Calculations on GeSn8C (space group R3m) (P = 0.5 GPa) with DFT-PBEsol yield a mean density of states in a window of roughly ±0.2 eV centred on E_F of 0.227 states/eV per atom.
With HSE06@PBE, we obtain for CdZn2Te3 (space group Cmc21) a calculated E_g (direct) of 1.822 eV.
Calculations on MnCd3Te4 (space group R3m) (FM) with TASK yield a largest single-site spin moment (m_max) of 4.566 μB.
With PBEsol+DMFT, we obtain for MoZrSi4C6 (space group Pmm2) a maximum long-time d-shell magnetic moment in the paramagnetic phase of 0.130 μB, a maximum instantaneous local moment of a d shell of 1.716 μB and a mass enhancement m*/m of 1.068.
With r²SCAN+rVV10, we obtain for Zr2Ni12Si7 (space group P-3) an average volume per atom of 12.1 Å³/atom.
With DFT-PBEsol, we obtain for Fe2Si (space group P-3m1) (-1.6% [0001] uniaxial strain) a unit cell dimension a of 3.899 Å, a lattice constant c of 4.701 Å, a ρ of 7.501 g/cc, an average distance from each atom to its closest neighbor of 2.343 Å, a distance from iron to the closest atom in its first coordination shell of 2.339 Å and a longest Fe bond length in the first coordination shell of 2.404 Å. As measured, unstrained Fe2Si (P-3m1) has a = 3.978, c = 5.069 Å (single crystal, single-crystal X-ray diffraction). As measured, unstrained Fe2Si (phase not stated) has a density of 7 g/cm³.
Calculations on GaAl3P3As (space group Pm) with hybrid DFT (HSE06) yield a calculated band-gap energy of 2.01 eV.
Calculations on C6Cl4S6Ru2 (space group C2/m) (at 2 GPa) with DFT (LDA) yield a harmonic mean of the directional hole effective masses of 1.050 m₀.
With hybrid DFT (HSE06), we obtain for PtIrMnTi (space group Pmmm) a calculated band-gap energy of 0.00 eV.
With LDA+U, we obtain for MnPbBa2O6 (space group P-3m1) (parallel (FM) spin order) a largest single-site spin moment (m_max) of 3.028 μB.
Calculations on AlIn4Hf5 (space group P4/mmm) with PBEsol+SOC yield a calculated band-gap energy of 0.00 eV.
With DFT-PBEsol, we obtain for Al4Ni2Mn (space group R-3m) an average volume per atom of 13.1 Å³/atom.
Calculations on TaMn4Al3 (space group P4/mmm) with DFT (r2SCAN) (remark: doubtful: the run may have ended in a false, metastable or unconverged electronic or spin state) yield a mean density of states in a window of roughly ±0.2 eV centred on E_F of 0.581 states/eV per atom, a DOS spin polarization near E_F of -57.08 % and a largest single-site spin moment (m_max) of 3.187 μB.
Calculations on TaInO4 (space group Cmc21) with r²SCAN+rVV10 (remark: doubtful: it includes the strain energy of another functional's geometry) yield a ΔE_f of -2.56 eV atom⁻¹.
With TASK, we obtain for HfCuF6 (space group R-3) a calculated band-gap energy of 0.00 eV.
Calculations on BaSrLaTaO6 (space group Cm) (-1.5% uniaxial strain along [001]) with MACE-MPA-0 (machine-learned potential) yield an elastic strain energy of 1.746 meV/atom and a stress along the uniaxial loading direction (positive for tension) of -2.306 GPa.
With EAM (force field), we obtain for Pt2Ni3Fe4 (space group Imm2) an average volume per atom of 11.6 Å³/atom.
Calculations on Mg4SeSTe2 (space group Aem2) with DFT (r2SCAN) yield an average volume per atom of 28.6 Å³/atom.
With DFT-PBEsol, we obtain for MgCdZn4Se6 (space group P3m1) (-2.25% uniaxial strain along [1-100]) an average volume per atom of 23.7 Å³/atom.
Calculations on MoSrS3 (space group Pm-3m) (P = 4.5 GPa) with r²SCAN+SOC yield a mean density of states in a window of roughly ±0.2 eV centred on E_F of 0.469 states/eV per atom.
Calculations on Co12Mo2WTa (space group P-6m2) ((0001)-plane biaxial strain: +1%) with MACE-MPA-0 (machine-learned potential) yield an elastic strain energy of 3.465 meV/atom and a mean biaxial stress (tension positive) of 4.631 GPa.
Calculations on Zn4Sn4SeSTe6 (space group P-1) with PET-MAD-S 1.6 (machine-learned potential) (remark: without LO-TO splitting) yield a maximum zone-center phonon frequency (no LO-TO splitting) of 199 1/cm.
Calculations on AlGaY2N4 (space group C2/m) (-1% [010] uniaxial strain) with hybrid DFT (HSE06) yield a calculated E_g (direct) of 2.775 eV, an elastic strain energy of 0.509 meV/atom and a stress along the uniaxial loading direction (positive for tension) of -1.437 GPa.
With WC, we obtain for Hf4Fe3Co (space group Pmmm) a mean density of states in a window of roughly ±0.2 eV centred on E_F of 0.586 states/eV per atom, a DOS spin polarization near E_F of 46.14 % and a largest single-site spin moment (m_max) of 0.690 μB.